First-principles data

| compound | space group | case | functional | result | expt. |
|---|---|---|---|---|---|
| RbWOCl5 | No. 1 | - | r2SCAN meta-GGA | electronic permittivity by r2SCAN 3.49 | - |
| Ba3Al2Sn2 | No. 71 | - | DFT (PBEsol) | phonon-limited resistivity at 300 K along the best direction 44.90 μΩ cm; ratio of the highest to the lowest resistivity by direction 15.25; phonon-limited resistivity at 77 K by Ziman's formula 17.53 μΩ cm; rise of the phonon-limited resistivity with temperature at 300 K 0.349 % per K; Drude lifetime of the electrons at 300 K 13.0 fs; plasma energy in PBEsol 2.06 eV | - |
| BaSrCu4O4 | No. 119 | - | r2SCAN meta-GGA | net moment 0.0 μB per atom | - |
| Hg3Se2Br2 | I213 | temperature: 300 | Boltzmann equation in r²SCAN+rVV10 | mean lattice thermal conductivity at 300 K by the Boltzmann equation in r2SCAN 0.47 W/(m K) | - |
| Ca2Pd2Cd | No. 71 | - | r²SCAN+rVV10 | energy of formation -0.7 eV per atom | - |
| Cs3ZnAlO4 | No. 5 | - | r2SCAN meta-GGA | volume 21 Å³ per atom | - |
| NaBi2Cl3 | No. 191 | - | r2SCAN meta-GGA | volume 27 Å³ per atom | - |
| Sb2O3 | No. 14 | - | r2SCAN meta-GGA | calculated band gap 2.5 eV | Sb2O3 (senarmontite, Fd-3m): band gap = 4.2 eV |
| SrCuScS3 | No. 63 | - | HSE06 hybrid DFT | calculated least direct gap 2.13 eV | - |
| Ba2Al2GeSi | No. 187 | - | DFT (PBEsol) | logarithmic mean energy of the phonons that couple 7.0 meV; London penetration depth without defects 87 nm; coherence length without defects 36 nm; spread of the superconducting gap over the Fermi surface 32 %; product of λ and the phonons' mean square energy 163 meV² | - |
| CaY2H4O2 | No. 139 | - | r2SCAN meta-GGA | holes' distance to the next band at their edge 2.16 eV; electrons' least distance to the next band, among the states near their edge 0.74 eV; holes' least distance to the next band, among the states near their edge 2.00 eV | - |
| SrBiS2Br | Pnma | - | r²SCAN+rVV10 | volume 28 Å³ per atom | - |
| ZnTiN2 | Pmc21 | - | HSE06 hybrid DFT | calculated least direct gap 3.74 eV | - |
| Bi(TeO3)F | No. 11 | - | r2SCAN meta-GGA | energy of formation -1.5 eV per atom | - |
| CaB2C6 | P6/mmm | - | r2SCAN meta-GGA | density 2.15 g/cm³; energy above competing phases 34 meV/atom; cohesive energy 6.90 eV/atom; states at Fermi level 0.04 per eV per atom | - |
| Sr2NiCu3Ga2 | No. 160 | - | r²SCAN+rVV10 | spin polarisation of the current, negative for the minority spin 0.0 %; root-mean-square Fermi velocity 6.98 10⁵ m/s; lowest plasma frequency of any direction 2.07 eV; resistivity times mean free path 12.8 10⁻¹⁶ Ω m²; resistivity times mean free path, along the best axis 9.2 10⁻¹⁶ Ω m²; resistivity times mean free path, along the worst axis 53.8 10⁻¹⁶ Ω m² | - |
| LiICl4 | P-1 | - | r²SCAN+rVV10 | energy of formation -0.9 eV per atom | - |
| Li15Mg6Cu15Sb4 | No. 164 | - | a learned potential, on a structure that the potential relaxed and DFT didn't | volume by a learned potential, on a structure that it relaxed and DFT didn't 15.90 Å³ per atom; formation energy by a learned potential, on a structure that it relaxed and DFT didn't -0.322 eV per atom; energy above rivals by a learned potential, on a structure that it relaxed and DFT didn't 24 meV per atom | - |
| Pt2O3F2 | No. 12 | temperature: 300 | Boltzmann equation in PET-MAD, on a structure that the potential relaxed and DFT didn't | share of the lattice thermal conductivity that is tunnelling between modes at 300 K by the Boltzmann equation in a learned potential 0.0 %; share of the heat-carrying phonons' scattering that is by four-phonon collisions at 300 K by the Boltzmann equation in a learned potential 9 %; free path beyond which half of the heat is carried at 300 K by the Boltzmann equation in a learned potential 64.6 nm | - |
| Rb3(N3)F2 | C2/m | - | r2SCAN meta-GGA | largest Brillouin figure n⁷p²/ρv 1184.1 10⁻⁹ m² s/kg | - |
| Hf4CNCl4 | P2/m | - | r²SCAN+rVV10 | width of the hyperbolic range of photon energy 1.11 eV; chroma C* 12; lightness L* 73; redness a* 5; yellowness b* 11; least plasma energy over polarisations 0.46 eV | - |
| LiHf2N3 | No. 63 | - | HSE06 hybrid DFT | calculated least direct gap 1.56 eV; density 8.34 g/cm³ | - |
| YGaAl | No. 187 | - | r²SCAN+rVV10 | density 4.85 g/cm³; energy above competing phases 25 meV/atom; cohesive energy 4.37 eV/atom; states at Fermi level 0.41 per eV per atom | - |
| CsTaB2O6 | Amm2 | - | DFT (PBEsol) | volume 15 Å³ per atom | CsTaB2O6 (Pmn21): volume = 14.41 Å³/atom (diffraction) |
| LiSbP2Se6 | No. 148 | - | r2SCAN meta-GGA | static permittivity 20 | - |
| Ba3SnO | P63/m | - | HSE06 hybrid DFT | net moment 0.0 μB per atom | - |
| NaLiS | No. 129 | - | HSE06+D3 | energy of formation -1.5 eV per atom | - |
| PtHg | No. 123 | - | r2SCAN meta-GGA | net moment 0.0 μB per atom | - |
| Zn(SeCN)2 | No. 19 | - | r2SCAN meta-GGA | static permittivity 4 | - |
| CsMgF3 | No. 221 | gap: G0W0 | the Bethe-Salpeter equation (on r²SCAN's bands, from G0W0's gap) | calculated photon energy of the first bright exciton (counted from G0W0's gap) 10.27 eV | - |
| Tb3CuSnSe7 | No. 173 | - | r2SCAN meta-GGA | electronic permittivity 8.46; lowest optical vibration 29 cm⁻¹; highest vibration at Γ, with the longitudinal shift 265 cm⁻¹; largest principal refractive index 2.91; mean Born charge of Sn 3.16 e | - |
| LaTeCl | No. 129 | - | rev-vdW-DF2 | calculated band gap 0.6 eV | - |